DFT results

GGA-PBEsol gives a free-standing 2D crystal of SnS₂ (+3% biaxial strain in its plane) a lowest ω_opt(Γ) (< 0 if imaginary) of 191.9 cm-1.
GGA-PBE predicts that a free-standing 2D crystal of Sb₄S₃Se₃ has an ionization energy of 5.58 eV.
rVV10 gives t-Se (-2.25% uniaxial strain along [11-20]) a lowest ω_opt(Γ) (< 0 if imaginary) of 115.9 cm-1.
HSE06@PBE gives Mo₂Se₃Te (P3m1) a calculated bandgap of 1.00 eV. Experimentally, Mo2Se3Te (alloy, P63/mmc) has an optical gap of 1.42 eV (1 layer, photoluminescence peak).